DFT results

DFT (PBEsol) predicts that Ba2FeNbO6 in P4/mmm (remark: not the ground state) has an E<sub>f</sub> of -2.58 eV/atom.
PET-OMAD-S (machine-learned potential) gives Sn2ZrSiGe4 in Cm (Cm order with 0% unlike pairs) an E<sub>f</sub> of 0.05 eV/atom.
rev-vdW-DF2 gives LiPdSi2 in Cmcm (remark: doubtful: it includes the strain energy of another functional's geometry) an E<sub>f</sub> of -0.28 eV/atom.
r2SCAN meta-GGA gives HfSnSe<sub>2</sub>Te<sub>2</sub> in No. 10 (remark: doubtful: it includes the strain energy of another functional's geometry) an E<sub>f</sub> of -0.72 eV/atom.
optB86b-vdW gives ZrSn<sub>3</sub>S<sub>4</sub>Se<sub>4</sub> in No. 156 (remark: doubtful: it includes the strain energy of another functional's geometry) an E<sub>f</sub> of -0.71 eV/atom.
rVV10 gives RuAl<sub>2</sub> in No. 164 an E<sub>f</sub> of -0.28 eV/atom.
DFT-LDA gives TaMoIrCo<sub>5</sub> in No. 38 (remark: doubtful: it includes the strain energy of another functional's geometry) an E<sub>f</sub> of -0.25 eV/atom.
DFT-LDA predicts that Zn<sub>3</sub>P<sub>2</sub> in No. 224 (remark: doubtful: it includes the strain energy of another functional's geometry) has an E<sub>f</sub> of 0.02 eV/atom. Experimentally, Zn3P2 (P42/nmc) has a formation enthalpy of -159.1 kJ/mol (298 K).
DFT (PBEsol) gives CsKAgScCl<sub>6</sub> in No. 129 an E<sub>f</sub> of -1.81 eV/atom.
DFT (PBE) predicts that Sn6C5 in C2/m (remark: doubtful: it includes the strain energy of another functional's geometry) has an E<sub>f</sub> of 1.31 eV/atom.
DFT (PBE) predicts that PrFeNi<sub>3</sub>B in No. 191 has an E<sub>f</sub> of -0.30 eV/atom.
DFT (PBE) gives MnP-type PdGe in Pnma an E<sub>f</sub> of -0.41 eV/atom.
DFT-LDA gives AgMg3 in P63/mmc (remark: doubtful: it includes the strain energy of another functional's geometry) an E<sub>f</sub> of -0.13 eV/atom.
RPBE predicts that SnSiO4 in P21 (remark: doubtful: it includes the strain energy of another functional's geometry) has an E<sub>f</sub> of -1.83 eV/atom.
DFT (PBE) predicts that CoPdNi2Ge4 in Pm (remark: doubtful: it includes the strain energy of another functional's geometry) has an E<sub>f</sub> of -0.28 eV/atom.
r2SCAN meta-GGA predicts that BeCdHgSe3 in P3m1 has an E<sub>f</sub> of -0.54 eV/atom.
WC gives NaSc2CuO4 in C2/m, monoclinic an E<sub>f</sub> of -2.68 eV/atom.
DFT-LDA predicts that MgZn5Se6 in P3m1 has an E<sub>f</sub> of -0.75 eV/atom.
AM05 predicts that SiC in No. 187 has an E<sub>f</sub> of 0.94 eV/atom. As measured, SiC (F-43m) has a formation enthalpy of -0.379 eV per atom (give or take 0.033, at 298 K).
rev-vdW-DF2 gives KInH<sub>2</sub>O<sub>2</sub> in No. 38 an E<sub>f</sub> of -1.09 eV/atom.
DFT (PBEsol) gives 4H-GeC (started as P63mc) an E<sub>f</sub> of 0.36 eV/atom.
PBE+D3(BJ) predicts that HgZnTe2 in P3m1 has an E<sub>f</sub> of -0.20 eV/atom.
r2SCAN meta-GGA predicts that ordered PdSn<sub>0.5</sub>Si<sub>0.5</sub> in No. 31 has an E<sub>f</sub> of -0.49 eV/atom.
r2SCAN meta-GGA gives ordered NiGe<sub>0.5</sub>Si<sub>0.5</sub> in No. 31 (remark: doubtful: it includes the strain energy of another functional's geometry) an E<sub>f</sub> of -0.36 eV/atom.